Calculations on Ba1 F6 Pb1 Sr1 (#44) (+2% uniaxial deformation along [100], cell otherwise fixed) with optPBE-vdW yield a computed minimum vertical band gap of 5.294 eV.
Calculations on KBa2PtO6 (P4/mmm) with r²SCAN (remark: doubtful) yield a density of electronic states g(E) within roughly 0.2 eV on either side of the Fermi level of 1.117 states/eV per atom.
Calculations on Ga1 Nb1 O6 Pb2 (#225) with GGA-PBEsol yield a mean atomic volume of 12.4 Å³ per atom.
Calculations on Cr1 Pd8 (#139) (spins antiparallel between neighbouring (101) planes) with rVV10 yield a density of electronic states g(E) within roughly 0.4 eV on either side of the Fermi level of 1.322 states/eV per atom and a maximum local spin moment of 2.572 μ_B.
With SevenNet-l3i5 (machine-learned potential), we obtain for Al1 Ga2 N4 Y1 (#82) (remark: without LO-TO splitting) a highest optical phonon frequency at Γ of 614 cm⁻¹.
Calculations on 9R perovskite BaSiO3 with LDA yield a ΔEf of -3.23 eV atom⁻¹. In experiments on BaSiO3 (P212121), the formation enthalpy is -389.18 kcal/mol (298 K).
Calculations on B4 Ta1 V1 (#51) with r²SCAN yield a θD from elastic constants of 812.3 K.
Calculations on Al3 Ce1 In5 Pd2 (#8) ((100) biaxial strain, ε = -3%) with GGA-PBEsol yield a cell length a of 12.39 Å, a b lattice parameter of 4.537 Å, a length of lattice vector c of 9.113 Å, a volumetric mass density of 7.575 g/cm³, an average nearest-neighbor distance of 2.666 Å and a smallest first-neighbour distance of aluminum of 2.504 Å.
Calculations on Ge2 In4 La2 Rh1 (#139) with GGA-PBEsol yield a density of electronic states g(E) within roughly 0.2 eV on either side of the Fermi level of 0.433 states/eV per atom, a Hill shear modulus of 42.58 GPa, a VRH Young's modulus of 107.8 GPa, a C11 of 130.6 GPa, a C12 of 46.72 GPa and a C13 of 45.51 GPa.
Calculations on Au4 Cr1 (#87) (up-up-down spin configuration) with GGA-PBEsol yield an average nearest-neighbor distance of 2.825 Å.
With HSE, we obtain for Fe1 K1 Se2 (#15) (under biaxial strain of +1.5% in the (001) plane, other dimensions fixed) a net magnetization of 0.00 μB/atom.
Calculations on B4 Mg1 (#62) ((100) biaxial strain, ε = -1.2%) with HSE yield a cell length a of 5.502 Å, a b lattice parameter of 4.320 Å, a length of lattice vector c of 7.316 Å, a volumetric mass density of 2.580 g/cm³, an average nearest-neighbor distance of 1.819 Å and a smallest first-neighbour distance of boron of 1.661 Å. Experiment gives B4 Mg1 (Pnma) a = 5.464, b = 4.428, c = 7.472 Å (diffraction, on the paper's own axes). Experiment gives unstrained B4 Mg1 (Pnma) a density of 2.495 g/cm³ (pycnometry).
Calculations on Al2 Co1 Fe1 Mn2 Ni2 (#115) with AM05 yield a density of electronic states g(E) within roughly 0.2 eV on either side of the Fermi level of 0.599 states/eV per atom, a spin polarization near EF of 40.03 % and a maximum local spin moment of 2.902 μ_B.
With r²SCAN, we obtain for Ir1 La8 Ru1 Zn6 (#65) a density of electronic states g(E) within roughly 0.4 eV on either side of the Fermi level of 0.708 states/eV per atom.
Calculations on CaMgTeSO8 (P3m1) with r²SCAN yield a ΔEf of -1.94 eV atom⁻¹.
With r²SCAN, we obtain for Ba2 Cd1 S3 (#164) (remark: doubtful) a directional harmonic mean hole mass ⟨1/mh*⟩⁻¹ of 0.761 m0.
With EV93, we obtain for Li1 Rh1 Tl1 V1 (#216) (at the lattice parameters of LiTaRhTl) a me* of 0.69 m0.
With r²SCAN, we obtain for PdHgIn4 (P4/mmm) a density of electronic states g(E) within roughly 0.4 eV on either side of the Fermi level of 0.331 states/eV per atom.
Calculations on Ir1 Rh3 (#194) (at the lattice parameters of Rh3Co) with GGA-PBEsol (remark: doubtful) yield a density of electronic states g(E) within roughly 0.2 eV on either side of the Fermi level of 1.332 states/eV per atom.
Calculations on Co1 Re1 Se4 (#65) with GGA-PBEsol yield a mean atomic volume of 19.1 Å³ per atom.
Calculations on CsCuSe (P63/mmc) with BEEF-vdW yield a ΔEf of -0.69 eV atom⁻¹.
With BEEF-vdW, we obtain for gamma′-Ni3Al a mean atomic volume of 11.5 Å³ per atom.
Calculations on monoclinic ScOF (#14) ((001) biaxial strain, ε = +2%) with GGA-PBEsol (remark: doubtful) yield a directional harmonic mean hole mass ⟨1/mh*⟩⁻¹ of 1.544 m0.
With r²SCAN, we obtain for NbMoPt6 (P4/mmm) (-0.5% biaxial strain in the (001) plane) a net magnetization of 0.38 μB/atom.